formula  space group  system  theory  remark  result  expt.
hafnium(IV) oxide  P4<sub>2</sub>/nmc, No. 137  +1.2% biaxial strain in the (100) plane  DFT-PBEsol  -  energy relative to the unstrained cell 2.810 meV/atom; mean in-plane stress, positive in tension 3.336 GPa  -
SrBaF4  R-3m  -  DFT-PBEsol  -  lowest optical phonon at the zone centre (negative if imaginary) 78.71 cm⁻¹; mean electronic relative permittivity 2.357; mean lattice thermal conductivity at 300 K 4.284 W/(m K); lattice thermal conductivity across the c axis at 300 K 4.322 W/(m K); lattice thermal conductivity along the c axis at 300 K 4.208 W/(m K); mean lattice thermal conductivity at 300 K with a single isotope of each element 4.290 W/(m K)  -
Al<sub>4</sub>AsS<sub>3</sub>  I4/mmm, No. 139  +3.6% uniaxial strain along [001]  HSEsol  -  volume 17.2 Å³ per atom  -
Co<sub>2</sub>GaGe  Fm-3m, No. 225  -  DFT-PBEsol  -  net moment 0.30 μB per atom  -
ordered Mg<sub>0.5</sub>Hg<sub>0.5</sub>Te<sub>0.5</sub>Se<sub>0.5</sub>  Cm, No. 8  -  DFT (LDA)  -  computed band gap 0.67 eV  -
AlB<sub>3</sub>P<sub>3</sub>As  Pm, No. 6  -  DFT-r2SCAN  -  energy of formation -0.22 eV per atom  -
ordered SbN<sub>2</sub>Se<sub>0.5</sub>S<sub>1.5</sub>  Cm, No. 8  -  r2SCAN+D3(BJ)  -  density of states within about 0.4 eV of the Fermi level 0.339 states/eV per atom; highest zone-centre vibration of the computed cell 2409 cm⁻¹; energy of mixing from SbN2Se2 and SbN2S2 in the C2/m structure 1.712 meV/atom  -
ordered In<sub>0.25</sub>Ga<sub>0.75</sub>Te<sub>0.75</sub>S<sub>0.25</sub>  P3m1, No. 156  -  rVV10  -  volume 30.7 Å³ per atom  -
CuP2  P21/c  -  DFT-r2SCAN  -  lowest optical phonon at the zone centre (negative if imaginary) 88.11 cm⁻¹; mean lattice thermal conductivity at 300 K 2.879 W/(m K); mean lattice thermal conductivity at 300 K with a single isotope of each element 2.887 W/(m K)  thermal conductivity = 4.66 W/(m K) (single crystal, in the basal plane, 300 K, less the electrons' part, steady-state comparative method)
molybdenum diphosphide  Cmc2<sub>1</sub>, No. 36  -  DFT-r2SCAN  -  lattice constant a 3.162 Å; lattice constant b 11.20 Å; lattice constant c 5.000 Å; density 5.923 g/cm³; mean distance to the nearest neighbour 2.268 Å; shortest distance from Mo to its first shell of neighbours 2.482 Å  a = 3.145, b = 11.184, c = 4.984 Å (X-ray powder diffraction, on the paper's own axes)
SnGe7C2  I-4m2  -  GFN1-xTB (tight binding)  -  volume 20.0 Å³ per atom  -
YTlSSe  P-6m2, No. 187  -1.2% uniaxial strain along [0001]  WC  -  energy relative to the unstrained cell 0.836 meV/atom; uniaxial stress, positive in tension -0.819 GPa  -
In4GaPAs4  R3m  +3% biaxial strain in the (0001) plane  DFT-r2SCAN  -  lowest optical phonon at the zone centre (negative if imaginary) 35.38 cm⁻¹  -
D022 vanadium trialuminide  I4/mmm, No. 139  +1.6% uniaxial strain along [100]  DFT (LDA)  -  lowest optical phonon at the zone centre (negative if imaginary) 228.5 cm⁻¹  -
Be5Pt  F-43m  -3.6% biaxial strain in the (001) plane, other dimensions held  PET-OMat-S (machine-learned potential)  -  energy relative to the unstrained cell 35.19 meV/atom; mean in-plane stress, positive in tension -19.12 GPa  -
ordered Hf<sub>1.5</sub>Ti<sub>1.5</sub>In  C222, No. 21  -  HISS  -  computed band gap 0.00 eV  -
Na2InGaSe4  I-4  at 0.5 GPa  DFT-PBEsol  -  volume 27.3 Å³ per atom  -
Ba<sub>2</sub>ZrGeO<sub>6</sub>  P4/mmm, No. 123  -  DFT-r2SCAN  -  volume 13.5 Å³ per atom  -
dicadmium stannate  Pbam, No. 55  -  DFT-r2SCAN  doubtful  static permittivity 13.4  -
cadmium metasilicate  R-3, No. 148  -  DFT-r2SCAN  -  energy of formation -2.24 eV per atom  CdSiO3 (monoclinic, P21/c): formation enthalpy = -1189 kJ/mol (298 K)
WPt  Pmma  -  DFT-r2SCAN  -  volume 15.2 Å³ per atom  -
sphalerite zinc monoselenide  -  +0.5% uniaxial strain along [110]  DFT-HSE06  -  computed smallest direct gap 2.414 eV  unstrained ZnSe (F-43m): band gap = 2.8 eV (bulk)
Al5P4As  R3m  -  PET-OMat-S (machine-learned potential)  -  volume 21.4 Å³ per atom  -
Ag<sub>7</sub>Cu  Fm-3m, No. 225  on the lattice of Pt7Cu  LAK  -  density of states within about 0.2 eV of the Fermi level 0.254 states/eV per atom  -
silver thioaluminate  P-4m2, No. 115  at 0.5 GPa  r2SCAN+D3(BJ)-ATM  -  volume 20.8 Å³ per atom  AgAlS2 (P3m1) at ambient pressure: volume = 18.14 Å³/atom (diffraction)
Mg2CdZnO4  P-4m2  +1% uniaxial strain along [001], other dimensions held  DFT-r2SCAN  -  static permittivity 7.6  -
MoCo<sub>2</sub>  Cmcm, No. 63  at 10 GPa  DFT-r2SCAN  -  volume 11.4 Å³ per atom  -
Al2CO  R-3m  -  DFT-r2SCAN  -  lattice constant a 3.060 Å; lattice constant c 29.22 Å; density 3.447 g/cm³; mean distance to the nearest neighbour 1.948 Å; shortest distance from Al to another atom 1.886 Å  Al2CO (wurtzite, P63mc): density = 3.09 g/cm³ (X-ray density)
HfTaSi2C4  P3m1  -  r2SCAN+rVV10  -  density of states within about 0.2 eV of the Fermi level 0.363 states/eV per atom  -
CaAl2S4  R-3m  -  HSE06+D3  -  computed band gap 2.79 eV  CaAl2S4 (Fddd): band gap = 4.83 eV (single crystal, 13 K, optical absorption)
In2SiBi2  C2/m  -  PET-OMat-S (machine-learned potential)  without LO-TO splitting  top optical phonon 180 cm⁻¹  -
calcium dioxide  Pna2<sub>1</sub>, No. 33  -  DFT-PBEsol  -  computed band gap 3.60 eV  -